Simulation summary

PW91 gives InGaN2 in P-4m2 (+1.2% uniaxial strain along [001]) a volume per atom of 13.8 Å3/atom.
DFT (PBEsol) gives Sn2CuAg in P-3m1, #164 a volume per atom of 20.4 Å3/atom.
Experiment gives unstrained Cu (Fm-3m) a volume of 11.81 Å³/atom (diffraction). EAM (force field) gives Cu in Fm-3m (+3% uniaxial strain along [111]) a volume per atom of 12.0 Å3/atom.
PET-MAD-S 1.6 (machine-learned potential) predicts that Na2KSb in Fm-3m, #225 (at 6 GPa) has a volume per atom of 23.5 Å3/atom.
When NaBr (Fm-3m) is measured, the volume is 26.64 Å³/atom (diffraction). DFT (PBE) gives rock-salt NaBr a volume per atom of 27.5 Å3/atom.
PET-MAD-S 1.6 (machine-learned potential) gives PtMo2Ta in P4_2/mmc, #131 a volume per atom of 16.0 Å3/atom.
In the lab, unstrained InP (F-43m) shows a volume of 25.41 Å³/atom (diffraction). Vashishta (force field) predicts that zinc-blende InP in F-43m, #216 (-1.5% uniaxial strain parallel to [001]) has a volume per atom of 25.2 Å3/atom.
As measured, Fe2BaP2 (I4/mmm) has a volume of 18.35 Å³/atom (diffraction). PET-OMAD-S (machine-learned potential) predicts that Fe2BaP2 in I4/mmm, #139 has a volume per atom of 17.3 Å3/atom.
Stillinger-Weber (force field) gives Cd4SeTe3 in P-4m2, #115 a volume per atom of 32.3 Å3/atom.
DFT-LDA predicts that NbTaC in P3m1, #156 has a volume per atom of 13.5 Å3/atom.
PET-OMAD-S (machine-learned potential) gives Cd2HgSe3 in I-4m2 a volume per atom of 28.4 Å3/atom.
DFT (PBEsol) predicts that CaCuO2 in P4/mmm (at 20 GPa) has a volume per atom of 10.1 Å3/atom.
PET-OMAD-S (machine-learned potential) predicts that ZnBeS2 in P3m1, #156 has a volume per atom of 16.7 Å3/atom.
In the lab, BP (F-43m) at ambient pressure shows a volume of 11.77 Å³/atom (diffraction). CHGNet 0.3.0 (machine-learned potential) predicts that wurtzite BP in P63mc (at 8 GPa) has a volume per atom of 11.2 Å3/atom.
PET-OMAD-S (machine-learned potential) gives SnSi3 in P-4m2, #115 a volume per atom of 23.2 Å3/atom.
As measured, Pt2Si (I4/mmm) has a volume of 15.49 Å³/atom (diffraction). r2SCAN meta-GGA gives Pt2Si in I4/mmm, #139 a volume per atom of 15.5 Å3/atom.
Measurements on TiNiSn (F-43m) find a volume of 17.47 Å³/atom (diffraction). r2SCAN meta-GGA gives half-Heusler TiNiSn in F-43m a volume per atom of 17.2 Å3/atom.
As measured, unstrained YS (Fm-3m) has a volume of 20.65 Å³/atom (diffraction). DFT (PBE) predicts that rock-salt YS in Fm-3m, #225 (+1.6% (001) biaxial strain) has a volume per atom of 21.7 Å3/atom.
In the lab, Al4C3 (R-3m) at ambient pressure shows a volume of 11.42 Å³/atom (diffraction). AM05 gives rhombohedral Al4C3 in R-3m, #166 (at 16 GPa) a volume per atom of 10.6 Å3/atom.
r2SCAN meta-GGA predicts that rhombohedral NaN3 (+3% uniaxial strain parallel to [11-20]) (remark: doubtful: the cells may differ in a second way, such as a distortion that only some of them made, so their differences needn't come from the stated change) has a volume per atom of 13.9 Å3/atom.
In experiments on VN (Fm-3m), the volume is 8.79 Å³/atom (diffraction). r2SCAN meta-GGA gives WC-type VN in P-6m2 a volume per atom of 8.5 Å3/atom.
r2SCAN meta-GGA gives TaHfC2 in P4/mmm, #123 (periodic 1/1 multilayer) a volume per atom of 11.7 Å3/atom.
Measurements on LaTe (Fm-3m) find a volume of 33.11 Å³/atom (diffraction). r2SCAN meta-GGA gives B1 LaTe a volume per atom of 34.2 Å3/atom.
r2SCAN meta-GGA predicts that GaAlSb2 in P-4m2, #115 has a volume per atom of 29.2 Å3/atom.
r2SCAN meta-GGA gives PtWGe2 in Fm-3m, #225 a volume per atom of 15.1 Å3/atom.
When BaS (Fm-3m) is measured, the volume is 32.58 Å³/atom (diffraction). r2SCAN meta-GGA predicts that rock-salt BaS has a volume per atom of 33.1 Å3/atom.
In experiments on unstrained AlH3 (Pnnm), the volume is 9.52 Å³/atom (293 K, diffraction). MACE-MPA-0 (machine-learned potential) predicts that AlH3 in R-3c, #167 (-1% (10-10) biaxial strain) has a volume per atom of 8.8 Å3/atom.
PET-OMat-S (machine-learned potential) gives Al2BP3 in I-4m2 (-1% uniaxial strain along [100]) a volume per atom of 17.5 Å3/atom.
In experiments on Cu3Au (Pm-3m), the volume is 13.08 Å³/atom (diffraction). DFT (PBEsol) predicts that L12 Cu3Au has a volume per atom of 12.8 Å3/atom.
Experimentally, PdAsS (P213) has a volume of 17.56 Å³/atom (diffraction). DFT-LDA gives PdAsS in P2_13, #198 a volume per atom of 17.0 Å3/atom.
In the lab, unstrained ZnS (P63mc) shows a volume of 19.81 Å³/atom (diffraction). PBEsol+D3 predicts that wurtzite ZnS in P6_3mc, #186 (-1% (0001) biaxial strain) has a volume per atom of 18.4 Å3/atom.
PET-OMAD-S (machine-learned potential) gives AlIn3P4 in P-43m a volume per atom of 24.0 Å3/atom.